When Hf2S (#194) (under biaxial strain of +2.4% in the (10-10) plane) is calculated with r2SCAN, the lattice constant c is 12.02 Å, the density ρ is 10.81 g/cm^3, the average distance from each atom to its closest neighbor is 2.646 Å, the shortest Hf–neighbor distance in the first coordination shell is 2.646 Å, the longest center-to-vertex distance in the Hf coordination polyhedron is 2.672 Å and the strain perpendicular to the (10-10) plane is -1.972 %. Experimentally, unstrained Hf2S (P63/mmc) has a = 3.377, c = 11.851 Å (powder, X-ray diffraction) and a density of 11 g/cm³ (x-ray). We ran r2SCAN+rVV10 on SnS (#156) (under biaxial strain of +0.75% in the (0001) plane) (remark: doubtful: two programs disagree under rev-vdW-DF2) and found that its lattice constant c is 4.493 Å. We ran HSE06 on W2SO5 (#99) (under biaxial strain of +1.5% in the (110) plane) (remark: doubtful: two programs disagree under PBEsol) and found that its lattice constant c is 5.833 Å and its shortest W–neighbor distance in the first coordination shell is 1.681 Å. We ran r2SCAN on MgCdSi2As4 (#82) (ε_[110] = +2.4%, uniaxial) and found that its lattice constant c is 10.65 Å, its density ρ is 4.291 g/cm^3, its average distance from each atom to its closest neighbor is 2.430 Å, its shortest Mg–neighbor distance in the first coordination shell is 2.615 Å, its longest center-to-vertex distance in the Mg coordination polyhedron is 2.636 Å and its mean lateral strain ε_lat is -0.803 %. When MgCdPd3Si (#160) (ε_[1-100] = -1.6%, uniaxial) is calculated with r2SCAN, the lattice constant c is 11.28 Å, the density ρ is 8.340 g/cm^3, the average distance from each atom to its closest neighbor is 2.564 Å, the shortest Si–neighbor distance in the first coordination shell is 2.443 Å, the longest center-to-vertex distance in the Si coordination polyhedron is 2.454 Å and the mean lateral strain ε_lat is 0.492 %. When KBiHf2O6 (#99) is calculated with r2SCAN (remark: doubtful), the lattice constant c is 4.150 Å. When HgCdC4N4S4 (#82) is calculated with r2SCAN (remark: doubtful: two programs disagree under PBEsol), the lattice constant c is 4.241 Å. As measured, it has c = 4.218 Å (tetragonal). We ran r2SCAN on LaIrAs (#109) (under biaxial strain of +2% in the (100) plane) and found that its lattice constant c is 15.23 Å, its density ρ is 9.984 g/cm^3, its average distance from each atom to its closest neighbor is 2.723 Å, its shortest As–neighbor distance in the first coordination shell is 2.455 Å, its longest center-to-vertex distance in the As coordination polyhedron is 2.513 Å and its strain perpendicular to the (100) plane is -2.317 %. When Rh6CuNiAl4 (#139) (under biaxial strain of -1.5% in the (100) plane) is calculated with r2SCAN, the lattice constant c is 17.44 Å, the density ρ is 9.200 g/cm^3, the average distance from each atom to its closest neighbor is 2.511 Å, the shortest Cu–neighbor distance in the first coordination shell is 2.529 Å, the longest center-to-vertex distance in the Cu coordination polyhedron is 2.962 Å and the strain perpendicular to the (100) plane is 1.111 %. When Cs2MgH4 (I4/mmm) (-0.8% uniaxial strain along [100]) is calculated with HSE06, the lattice constant c is 14.99 Å, the density ρ is 3.541 g/cm^3, the average distance from each atom to its closest neighbor is 2.312 Å, the shortest Mg–neighbor distance in the first coordination shell is 1.943 Å, the longest center-to-vertex distance in the Mg coordination polyhedron is 2.156 Å and the mean lateral strain ε_lat is 0.180 %. As measured, unstrained Cs2MgH4 (I4/mmm) has a = 4.326, c = 14.76 Å (X-ray and neutron powder diffraction at ambient conditions). When Ga7P5As2 (#160) is calculated with r2SCAN (remark: doubtful: two programs disagree under PBEsol), the lattice constant c is 66.85 Å. When Ca2AgO6I (#146) (ε_[1-100] = +3%, uniaxial) is calculated with PBEsol, the lattice constant c is 15.04 Å, the density ρ is 4.735 g/cm^3, the average distance from each atom to its closest neighbor is 2.015 Å, the shortest Ag–neighbor distance in the first coordination shell is 2.200 Å, the longest center-to-vertex distance in the Ag coordination polyhedron is 2.228 Å and the mean lateral strain ε_lat is -1.433 %. We ran r2SCAN on KYS2 (#166) (under biaxial strain of -1% in the (11-20) plane) and found that its lattice constant c is 21.73 Å, its density ρ is 3.127 g/cm^3, its average distance from each atom to its closest neighbor is 2.847 Å, its shortest K–neighbor distance in the first coordination shell is 3.147 Å, its longest center-to-vertex distance in the K coordination polyhedron is 3.172 Å and its strain perpendicular to the (11-20) plane is 0.538 %. When unstrained KYS2 (NaFeO2 type, R-3m) is measured, a = 4.022, c = 21.856 Å. We ran r2SCAN on Cu2ZnSnS4 (#121) (ε_[100] = +0.75%, uniaxial) and found that its lattice constant c is 10.82 Å, its density ρ is 4.596 g/cm^3, its average distance from each atom to its closest neighbor is 2.321 Å, its shortest S–neighbor distance in the first coordination shell is 2.297 Å, its longest center-to-vertex distance in the S coordination polyhedron is 2.441 Å and its mean lateral strain ε_lat is -0.293 %. In experiments on unstrained Cu2ZnSnS4 (kesterite, I-42m), a = 5.427, c = 10.848 Å (powder, X-ray diffraction) and the density is 4.567 g/cm³ (powder, X-ray density, X-ray diffraction). When Sb3GaPAs3 (#160) is calculated with PBEsol (remark: doubtful), the lattice constant c is 56.85 Å. We ran r2SCAN on Ni2AuCd (#123) (ε_[100] = +1%, uniaxial) and found that its lattice constant c is 3.398 Å, its density ρ is 12.45 g/cm^3, its average distance from each atom to its closest neighbor is 2.655 Å, its shortest Ni–neighbor distance in the first coordination shell is 2.655 Å, its longest center-to-vertex distance in the Ni coordination polyhedron is 2.894 Å and its mean lateral strain ε_lat is -0.443 %.